Calculated properties

Pb2Cr (P6222, no. 180) was studied in r2SCAN (remark: not the ground state), where its density of states within about 0.2 eV of the Fermi energy equals 0.507 states/eV per atom, its spin polarization around the Fermi energy equals 9.77 % and its largest atomic spin magnetic moment equals 4.389 Bohr magnetons.
Within PBEsol, BeMg2STe2 (Imm2, no. 44) is found to have a wavenumber of the lowest-lying optical phonon at the Brillouin zone centre (negative if imaginary) of 41.53 1/cm, an ε_∞ (isotropic average) of 5.923 and a static refractive index n(0) averaged over directions of 2.434.
AlSbSiS (P3m1, no. 156) was studied in PET-MAD-S 1.6+D3(BJ) (machine-learned potential), where its wavenumber of the lowest-lying optical phonon at the Brillouin zone centre (negative if imaginary) equals 80.02 1/cm, its lattice thermal conductivity at 300 K, averaged over x, y and z equals 26.53 W/m·K, its κ_L (⊥ c, 300 K) equals 37.76 W/m·K, its lattice thermal conductivity κ_L along c at 300 K equals 4.058 W/m·K and its κ_l,avg (300 K, no isotope scattering) equals 27.46 W/m·K.
Within LAK, CuIr (I41/amd, no. 141) is found to have a density of states within about 0.2 eV of the Fermi energy of 0.894 states/eV per atom and a Fermi velocity averaged over the Fermi surface of 2.972 10⁵ m/s.
zinc-blende indium bismuthide was studied in PBEsol+D3(BJ), where its cell volume per atom equals 36.3 Å^3/atom. In experiments on InBi (P4/nmm), the volume is 29.88 Å³/atom (diffraction).
WGeSi (P-62m, no. 189) was studied in PBEsol, where its theoretical density equals 10.45 g/cc, its average nearest-neighbor distance equals 2.545 Å, its a-axis length equals 6.868 Å, its lattice parameter c equals 3.321 Å and its average nearest-neighbor distance at the 12-coordinate W site equals 2.814 Å.
Within EAM (force field), Cu5Ag (P4/mmm, no. 123) (-0.75% uniaxial deformation along [110]) (remark: without LO-TO splitting) is found to have a highest optical phonon frequency at Γ of 254 1/cm.
Pd3Cd2 (I4/mmm) was studied in PBEsol, where its cell volume per atom equals 16.1 Å^3/atom.
Within r2SCAN0, AlK2NaF6 (Fm-3m, no. 225) is found to have a cell volume per atom of 13.0 Å^3/atom. Measurements on AlK2NaF6 (Fm-3m) find a volume of 13.36 Å³/atom (diffraction).
MoTi3Si2Ge2 (Pmm2, no. 25) was studied in PBEsol, where its a-axis length equals 3.018 Å, its lattice parameter b equals 8.179 Å, its lattice parameter c equals 4.878 Å, its theoretical density equals 6.081 g/cc and its average nearest-neighbor distance equals 2.631 Å.
AlGaInSb3 (Cm, no. 8) was studied in MACE-MPA-0 (machine-learned potential), where its longitudinal sound speed in the polycrystalline material equals 3.905 km s⁻¹, its polycrystalline shear wave velocity equals 2.108 km s⁻¹ and its θ_D^el equals 221.1 K.
MgGePAs (R3m, no. 160) was studied in r2SCAN+SOC, where its cell volume per atom equals 23.9 Å^3/atom.
NiCu2Si (I4/mmm) was studied in PBEsol (remark: without LO-TO splitting), where its highest optical phonon frequency at Γ equals 287 1/cm.
Within HSE06, Cd3ZnSSeTe2 (Cm, no. 8) is found to have a highest zone-center phonon frequency of the computed cell of 264.7 1/cm and a mixing energy relative to Cd4SSeTe2 and Zn4SSeTe2 in the I-42m structure of 3.693 meV atom⁻¹.
CoRu3La2 (R-3m, no. 166) was studied in PBEsol, where its C13 equals 121.9 GPa, its C33 equals 187.4 GPa, its C44 equals 17.11 GPa, its largest atomic spin magnetic moment equals 0.886 Bohr magnetons, its isotropic Poisson ratio (VRH) equals 0.449 and its longitudinal sound speed in the polycrystalline material equals 4.123 km s⁻¹.
Within r2SCAN, CuSbTe (Pnma, no. 62) (remark: without LO-TO splitting) is found to have a highest optical phonon frequency at Γ of 197 1/cm.